First-principles data

KLi4NbO5 (P-1), -1.5% biaxial strain in the (001) plane by DFT-PBEsol → distance from Li to its farthest first-shell neighbor 2.146 angstrom, lattice strain perpendicular to the (001) planes 1.079 %
tetragonal CsAuCl3 perovskite, +2.4% axial strain in the [001] direction by MACE-MPA-0+D3(BJ) (machine-learned potential) → volume 31 Å³/atom; vs measured: unstrained CsAuCl3 (I4/mmm): volume = 30.49 Å³/atom (diffraction)
SnCdO2 (Imma) by rev-vdW-DF2 → E_f -1.1 eV per atom
CsKHCl (P4mm) by optB88-vdW → E_f -1.1 eV per atom